First-principles data

Crystal & Symmetry & System & Method & Remark & Result & lab value \\
\hline
HfMoWC$_2$ & R3m & - & GGA-PBEsol & - & resistivity times mean free path, ρλ (along c) 8.881 10⁻¹⁶ Ω m² & - \\
B$_2$PN & Cm & - & GFN1-xTB (tight binding) & - & mean electron effective mass 1.56 m_e & - \\
Sc$_2$AlC$_2$ & I4/mmm & - & r²SCAN & - & density 3.400 g/cm³; mean distance to the nearest neighbour 2.076 Å; lattice constant a 3.319 Å; lattice constant c 12.50 Å; mean distance from the Al site to its 2 nearest neighbours 1.942 Å & - \\
wurtzite aluminum nitride & - & under 3 GPa pressure & PBEsol on HSE06 bands with spin–orbit coupling & - & electron mobility at 300 K (mean over directions) 739.2 cm²/(V s); electron mobility at 300 K (in the basal plane) 860.9 cm²/(V s); electron mobility at 300 K (along c) 496.0 cm²/(V s); hole mobility at 300 K (mean over directions) 67.09 cm²/(V s); hole mobility at 300 K (in the basal plane) 26.64 cm²/(V s); hole mobility at 300 K (along c) 148.0 cm²/(V s) & AlN (P63mc) at ambient pressure: electron mobility = 426 cm²/(V s), hole mobility = 14 cm²/(V s) (298 K); AlN (wurtzite, P63mc) at ambient pressure: hole mobility = 14 cm²/(V s) (300 K, intrinsic), hole mobility = 14 cm²/(V s) (highest value) \\
rock-salt barium telluride & Fm-3m & - & MACE-MPA-0+D3(BJ) (machine-learned potential) & - & volume 42.7 Å³/atom & volume = 42.62 Å³/atom (diffraction) \\
HfTiNbN$_3$ & I4mm & - & r²SCAN+SOC & doubtful: it includes the strain energy of another functional's geometry & formation energy -1.66 eV/atom & - \\
sodium & Im-3m & under 8 GPa pressure & WC & - & density of states within about 0.2 eV of the Fermi level 0.352 states/eV per atom; mean Fermi velocity 11.97 10⁵ m/s; Drude plasma energy (mean over directions) 7.412 eV; resistivity times mean free path, ρλ (mean over directions) 10.43 10⁻¹⁶ Ω m² & Na (bcc, Im-3m) at ambient pressure: plasma energy = 5.71 eV (optical) \\
rock-salt hafnium carbide & - & - & GGA-PBEsol & - & density of states within about 0.4 eV of the Fermi level 0.151 states/eV per atom; Drude plasma energy (mean over directions) 3.556 eV; resistivity times mean free path, ρλ (mean over directions) 26.94 10⁻¹⁶ Ω m² & - \\
B2 LuAu & - & +1.5% biaxial strain parallel to (001) & r²SCAN & without LO-TO splitting & highest zone-center phonon frequency 84 cm-1 & - \\
T2-MgAl2C2 & P-3m1 & at 2 GPa & PET-OMat-S (machine-learned potential) & - & mean lattice thermal conductivity at 300 K 19.25 W/(m K); lattice thermal conductivity across the c axis at 300 K 20.95 W/(m K); lattice thermal conductivity along the c axis at 300 K 15.86 W/(m K); mean lattice thermal conductivity at 300 K with a single isotope of each element 19.87 W/(m K) & - \\
zinc silicon nitride & R3m & -1.5% biaxial strain parallel to (0001) & PBEsol on HSE06 bands with spin–orbit coupling & - & electron mobility at 300 K (mean over directions) 323.3 cm²/(V s); electron mobility at 300 K (in the strained plane, on average) 363.8 cm²/(V s); electron mobility at 300 K (normal to the strained plane) 242.4 cm²/(V s); hole mobility at 300 K (mean over directions) 49.56 cm²/(V s); hole mobility at 300 K (in the strained plane, on average) 69.04 cm²/(V s) & - \\
CaHgO2 & R-3m & - & GLLB-SC & - & computed smallest direct gap 4.999 eV & - \\